Computed values

Cd$_2$HgS$_3$ (P3m1, #156), neutral V$_\text{S}$ (site 4 of 6), 36-atom host supercell; PBEsol0; calculated largest spacing between adjacent energy levels near the Fermi level: 2.086 eV; calculated energy of the lowest unoccupied state relative to the highest occupied state: 2.086 eV
Sc3Ga2N5 (Immm); GGA-PBE; Voigt–Reuss–Hill shear modulus: 98.56 GPa; Hill Young's modulus E$_H$: 253.8 GPa; Poisson's ratio (Voigt–Reuss–Hill average): 0.288; longitudinal wave velocity of the polycrystalline aggregate: 7.907 km s⁻¹; polycrystalline transverse sound velocity: 4.317 km s⁻¹; θ$_D$ from the mean sound velocity: 648.2 K
Ga$_9$In$_3$S$_9$Se$_2$Te (P31m, #157); MACE-MPA-0+D3(BJ) (machine-learned potential); Voigt–Reuss–Hill shear modulus: 20.84 GPa; Hill Young's modulus E$_H$: 51.75 GPa; maximum phonon frequency at Γ (simulation cell): 322.1 1/cm; energy of mixing ΔE$_{mix}$ (reference states: InGa$_3$SeS$_3$ and InGa$_3$TeS$_3$, both in space group P3m1): -2.575 meV atom⁻¹
ordered Ba$_{0.5}$Sr$_{0.5}$HfO$_3$ (100) (I$\bar{4}$2m, #121), thickness t = 8.7 Å; GGA-PBEsol; electron affinity χ: 2.3 eV
GeLi$_6$MoO$_8$ (P2, #3), F$_\text{O}$ (next to 5 Li and 1 Mo), 12.5% F doping; LAK (remark: doubtful); calculated largest spacing between adjacent energy levels near the Fermi level: 1.618 eV
fcc Ir (Fm-3m); GGA-PBEsol; volume per atom: 14 Å³ per atom [measured: volume 14.15 Å³/atom (diffraction)]
antimony triselenide (Sb$_2$Se$_3$) (Pnma, #62), nanosheet, 1 ML; HSE03; calculated energy gap: 1.2 eV [measured: bulk Sb2Se3 (Pnma): band gap 1.2 eV (300 K)]
AuCuSb$_2$ (10$\bar{1}$0) (P$\bar{3}$m1, #164), thickness t = 7.4 Å; PBEsol+D3; vacuum work function: 4.2 eV
In2CTe (R3m), neutral Te vacancy, 28-atom cell, from the pure elements; GGA-PBE; defect formation enthalpy ΔH$_f$: 0.7 eV
WTi3Se5Te2S (P3m1); rVV10; density of states N(E) averaged over approximately E$_F$ ± 0.4 eV: 0.485 states/eV per atom; energy of mixing ΔE$_{mix}$ (reference states: WTi$_3$Se$_5$Te$_3$ and WTi$_3$Se$_5$S$_3$, both in space group P3m1): 18.34 meV atom⁻¹
AlPb (100) (C2/m, #12), thickness t = 10.6 Å; GGA-PBEsol; surface formation energy: 0.6 J/m^2
O$_4$TaV (I$\bar{4}$m2, #119); SevenNet-l3i5 (machine-learned potential) (remark: without LO-TO splitting); maximum zone-center phonon frequency (no LO-TO splitting): 549 1/cm